First-principles data

SnGe₆Si (space group #160), under biaxial strain of +2% in the (11-20) plane, other dimensions fixed; DFT-PBEsol; mean nearest-neighbor separation: 2.491 Å; shortest Sn–neighbor distance in the first coordination shell: 2.564 Å; longest Sn bond length in the first coordination shell: 2.691 Å
Mg4HfTiO8 (space group P2221); TPSS (remark: doubtful: it includes the strain energy of another functional's geometry); formation energy: -3.03 eV per atom
Al₃Ga₂NP₄ (space group #8), -1% equibiaxial strain in (100); PET-OMAD-S (machine-learned potential); E_strain: 2.124 meV per atom; half-trace of the in-plane stress tensor (compression negative): -1.870 GPa
InSe, nanosheet; DFT-PBEsol; average two-dimensional elastic modulus E2D: 24.25 N/m
Si2CGe (space group P-4m2), +2% uniaxial strain along [110]; LAK; atomic volume: 15.7 Å3/atom
NbSiC2 (space group P3m1), -2.4% uniaxial strain along [0001]; DFT-PBEsol; N(E) within ~0.4 eV of EF: 0.218 states/eV per atom; E_strain: 8.316 meV per atom; uniaxial stress (tension positive): -8.788 GPa
Zr₂HfBa₃O₉ (space group #123); MACE-MPA-0 (machine-learned potential); Hill-averaged shear modulus GH: 89.05 GPa; Young's modulus (Voigt–Reuss–Hill average): 223.7 GPa; C11: 290.8 GPa; C12: 84.09 GPa; C13: 83.59 GPa; C33: 290.2 GPa
CaCrO4 (space group I41/amd), +1.5% biaxial strain in the (001) plane, other dimensions held; DFT-PBE; mean nearest-neighbor separation: 1.796 Å; shortest Cr–neighbor distance in the first coordination shell: 1.660 Å; longest Cr bond length in the first coordination shell: 1.660 Å
TiZrMg₂O₆ (space group #123); SevenNet-0 (machine-learned potential); Hill-averaged shear modulus GH: 58.95 GPa; Young's modulus (Voigt–Reuss–Hill average): 159.0 GPa; C11: 253.0 GPa; C12: 174.9 GPa; C13: 100.9 GPa; C33: 313.6 GPa
HfSiO₄ (space group #65), at p = 3 GPa; PET-OMAD-S (machine-learned potential); atomic volume: 10.0 Å3/atom; vs measured: HfSiO4 (I41/amd) at ambient pressure: volume 10.73 Å³/atom (diffraction)
ZnCd₃S₄ (space group #8); GLLB-SC; computed VBM–CBM gap: 2.46 eV
Bi₅Sb₃Se₁₂ (space group #6); PET-OMAD-S (machine-learned potential); formation energy: -0.32 eV per atom
Al₅Cu₄Co₃ (space group #35); PET-OMat-S (machine-learned potential); formation energy: -0.03 eV per atom
ilmenite NaSbO₃; CHGNet 0.3.0 (machine-learned potential); Hill-averaged shear modulus GH: 24.90 GPa; Young's modulus (Voigt–Reuss–Hill average): 65.82 GPa; C11: 131.6 GPa; C12: 66.50 GPa; C13: 29.22 GPa; C33: 76.75 GPa
Sc2InGaO6 (space group P1), P1 order with 50% unlike pairs; DFT (r2SCAN) (remark: doubtful: it includes the strain energy of another functional's geometry); formation energy: -2.80 eV per atom
VTi₄CN₄ (space group #160); DFT-PBE; atomic volume: 9.5 Å3/atom
AlCu (space group R-3m); optB88-vdW; N(E) within ~0.2 eV of EF: 0.333 states/eV per atom; mean magnitude of the group velocity on the Fermi surface: 9.704 10⁵ m/s
parascandolaite (MgKF₃); GW (G₀W₀@LDA); computed VBM–CBM gap: 11.67 eV
Ti₂Hf₃N₅ (space group #71); PET-OMat-S (machine-learned potential); bulk modulus: 253 GPa
Al₅P₄As (space group #44); DFT-PBEsol; atomic volume: 20.9 Å3/atom
MoTi₄N₅ (space group #166); PET-OMAD-S (machine-learned potential); atomic volume: 9.4 Å3/atom
Cs2InScH6 (space group Fm-3m); MACE-MPA-0 (machine-learned potential) (remark: without LO-TO splitting); maximum zone-center phonon frequency (no LO-TO splitting): 1147 cm⁻¹
Bi₂LaLi (space group #129), under uniaxial strain of +1.5% in the [110] direction; DFT (r2SCAN) (remark: doubtful); N(E) within ~0.2 eV of EF: 0.251 states/eV per atom; E_strain: 1.931 meV per atom
Ni₃Mn₉O₁₆ (space group #5); PBE+U; atomic volume: 11.4 Å3/atom